Relaxed structures from a DFT study of 2H-MoS2 (P63/mmc) with Te on 6.25% of the S sites (2.3×10²¹ cm⁻³); bulk layered crystal, periodic array of neutral dopants, at the undoped r2SCAN+rVV10 lattice

They can include metastable forms, forms that only their symmetry keeps from distorting, and reference structures, such as a clean host or a free molecule. Many lattices were held, and may come from another functional.

A doped cell (Mo8TeS15), relaxed in r2SCAN+rVV10 on the undoped crystal's lattice:
{"group": "P3m1", "cell": {"a": 6.346, "c": 12.436}, "sites": [["Mo", "1a", 0, 0, 0.2444], ["Mo", "1b", "1/3", "2/3", 0.7547], ["Mo", "3d", 0.3329, 0.1664, 0.7555], ["Mo", "3d", 0.5025, 0.0049, 0.2437], ["S", "1a", 0, 0, 0.6296], ["S", "1a", 0, 0, 0.8806], ["S", "1b", "1/3", "2/3", 0.1224], ["S", "3d", 0.0006, 0.5003, 0.8804], ["S", "3d", 0.3315, 0.1658, 0.1183], ["S", "3d", 0.3335, 0.1668, 0.3694], ["S", "3d", 0.501, 0.002, 0.6304], ["Te", "1b", "1/3", "2/3", 0.3997]]}
